Simulation summary

cubic cesium tin chloride; PBEsol; volume per atom 33.3 A^3/atom; vs experiment: volume = 33.35 Å³/atom (diffraction)
AcLaTl2Te3Se (space group C2/m), (001)-plane biaxial strain: +1%; PET-OMat-S (machine-learned potential); volume per atom 39.0 A^3/atom
Cu2ZnO4 (space group I41/a), (001)-plane biaxial strain: -2.4%; PBEsol; volume per atom 9.4 A^3/atom
ZnScPdNi (space group F-43m); HSE06; volume per atom 15.0 A^3/atom
ordered Cd0.25Hg0.75Te (space group I-42m); SevenNet-0 (machine-learned potential); volume per atom 36.8 A^3/atom
chalcopyrite silver gallium sulfide, [100] axis strained uniaxially by +3%; HSE06; volume per atom 21.8 A^3/atom; vs experiment: unstrained AgGaS2 (I-42d): volume = 21.30 Å³/atom (diffraction)
FeCoMn (space group Pnma), [010] axis strained uniaxially by -1%; r2SCAN; volume per atom 10.0 A^3/atom
Fe5Zn4Si (space group P4/mmm); PBEsol; volume per atom 11.7 A^3/atom
Au5FCl4 (space group I4/mmm); PBEsol; volume per atom 27.4 A^3/atom
YPt2Sn (space group P63/mmc); r2SCAN; volume per atom 20.2 A^3/atom
Li3SeH (space group Pm-3m), +1% biaxial strain in the (111) plane; HSE06; volume per atom 12.2 A^3/atom
MgScRhPt (space group F-43m); SG4; volume per atom 15.8 A^3/atom
RuNi5 (space group Amm2), +3.6% biaxial strain in the (010) plane; r2SCAN (remark: doubtful); volume per atom 11.7 A^3/atom
NbWAl2Rh2 (space group Imm2); SevenNet-l3i5 (machine-learned potential); volume per atom 15.0 A^3/atom
PdSn (space group Pnma), -0.75% uniaxial strain along [100]; r2SCAN; volume per atom 19.5 A^3/atom; vs experiment: unstrained PdSn (Pnma): volume = 18.74 Å³/atom (diffraction)
Cu2SiSe2S (space group Cmc21); HSE06; volume per atom 19.8 A^3/atom